Computed values

When ScV2O4 (space group P3121) is calculated with DFT (r2SCAN), the largest atom-resolved magnetic moment is 1.71 μ_B, the magnetic polarization J is 0.00 T, the absolute value of the spin polarization at E_F is 0.00 % and the energy by which FM order is favored over the best competing order is -130 meV per magnetic atom. We ran DFT (r2SCAN) on ScTi5N6 (space group C2/m) and found that its calculated energy gap is 0.00 eV. We ran r2SCAN+rVV10 on Cs2RbLi2Te2 (space group I4/mmm) and found that its magnetic moment per atom is 0.00 μB per atom. We ran DFT (r2SCAN) on Hf5In3 (space group P63/mcm) and found that its shear modulus is 52 GPa and its elastic modulus is 134 GPa. We ran r2SCAN+U on W2MoO9 (space group P-1) and found that its magnetic moment per atom is 0.00 μB per atom. We ran DFT (r2SCAN) on Cu3PSe2S2 (space group Pc) and found that its calculated energy gap is 0.83 eV. We ran DFT (r2SCAN) on CaAlCrO4 (space group Pnma) and found that its magnetic moment per atom is 0.00 μB per atom. When ordered Hf0.5Zr0.5Ru (space group Fm-3m) is calculated with DFT (r2SCAN), the calculated density is 11.47 g/cm³, the energy above the lowest-energy combination of other phases is 1 meV/atom, the atomization energy per atom is 6.95 eV atom⁻¹ and the D(E_F) is 0.19 per eV per atom. When Rb2PdPtS3 (space group Fmmm) is calculated with r2SCAN+rVV10, the calculated density is 5.27 g/cm³ and the atomization energy per atom is 3.98 eV atom⁻¹. When GaN (P63mc) is measured, the band gap is 3.39 eV (300 K). When gallium mononitride (GaN) (space group Pbca) is calculated with hybrid DFT (HSE06), the calculated energy gap is 3.19 eV. When a neutral vacant nitrogen site in TiMoN2 (space group P63/mmc) (N-rich regime) is calculated with DFT (r2SCAN), the energy of formation is -0.33 eV. When the (101) surface of Sc6Cu2O (space group P21/c) is calculated with r2SCAN+rVV10, the E_surf is 1.82 J/m^2. We ran PBE0 on Al24Ge5TcO48 (space group P2/m) and found that its calculated density is 4.02 g/cm³ and its energy above the lowest-energy combination of other phases is 17 meV/atom. We ran DFT (r2SCAN) on LaAl3Te6 (101) (space group I422) and found that its E_surf is 0.31 J/m^2. We ran DFT (r2SCAN) on Na12Nb4O15(O2) (space group P1) and found that its shear modulus is 36 GPa and its elastic modulus is 91 GPa. When calcium dioxide (CaO2) (space group I4/mcm) is calculated with r2SCAN+rVV10, the atomic volume is 11.3 Å3/atom. When ZrTi3O8 (space group C2/c) is calculated with DFT (r2SCAN), the calculated density is 4.14 g/cm³, the energy above the lowest-energy combination of other phases is 27 meV/atom and the atomization energy per atom is 6.94 eV atom⁻¹. When Pd5Sn (space group Cmmm) is calculated with DFT (r2SCAN), the shear modulus is 49 GPa and the elastic modulus is 134 GPa. In the lab, BAsO4 (I-4) shows a bulk modulus of 49 GPa (powder, high-pressure X-ray diffraction). We ran DFT (r2SCAN) on boron arsenate (BAsO4) (space group C2221) and found that its incompressibility is 51 GPa. When Sr7GdMn8Se8O48 (space group P1) is calculated with r2SCAN+U (remark: the magnetic order is undecided), the largest atom-resolved magnetic moment is 6.78 μ_B, the magnetic polarization J is 0.18 T and the energy by which FM order is favored over the best competing order is -1 meV per magnetic atom. When a neutral Ag vacancy in Na4Ag2MnCl8 (space group P4/nmm) (Ag-rich) is calculated with r2SCAN+rVV10, the energy of formation is 0.59 eV. We ran DFT (r2SCAN) on ordered Zr3Ge0.5Si0.5 (130) (space group P-4) and found that its work function Φ is 3.41 eV. We ran r2SCANh on BeIn7V7O28(SO4) (space group P1) and found that its atomic volume is 13.0 Å3/atom. We ran r2SCAN+rVV10 on ordered Rb0.5Li0.5Sn (space group R-3m) and found that its magnetic moment per atom is 0.00 μB per atom. We ran DFT (r2SCAN) on Sc2Zr3Hg4B8 (0001) (space group R-3m) and found that its E_surf is 0.42 J/m^2. We ran DFT (r2SCAN) on ordered Hf0.25Ti0.75N (100) (space group Pm-3m) (slab: large) and found that its E_ads(H) from r2SCAN is -0.32 eV. When Bi6Cu2ThO8Br8 (space group I4/mmm) is calculated with HSE06+D3, the atomic volume is 19.5 Å3/atom. When AcSc7In8F48 (space group P-1) is calculated with r2SCAN0, the ΔH_f is -3.65 eV atom⁻¹. We ran r2SCAN+rVV10 on Ba4As2Te (20-1) (space group Cc) and found that its E_surf is 0.64 J/m^2. When the (111) surface of Hf3Al (space group Pm-3m) is calculated with DFT (r2SCAN), the work function Φ is 4.24 eV. When Sn3O2F2 (space group Cmc21) is calculated with DFT (r2SCAN), the calculated energy gap is 1.30 eV. When ZnTa3S6 (space group P21/m) is calculated with DFT-PBEsol, the magnetic moment per atom is 0.00 μB per atom.